Compound	Space group	System	Method	Calculated Eg [eV]	experiment
LaOBr	P4/nmm	-	r²SCAN	4.29	band gap = 5.35 eV (powder, diffuse reflectance)
MgAl2O4 spinel	Fd-3m	on the r2SCAN structure	HSE06 with spin-orbit coupling	7.18	-
orthorhombic Ru₂Si₃	-	-	optB86b-vdW	0.54	band gap = 0.7 eV (orthorhombic, bulk sample, from intrinsic conduction, high-temperature resistivity)
BiTeCl	P6₃mc	lattice parameters and atomic positions from r2SCAN+rVV10	CAM-B3LYP	4.12	band gap = 0.7 eV (polar hexagonal layered, optical spectroscopy)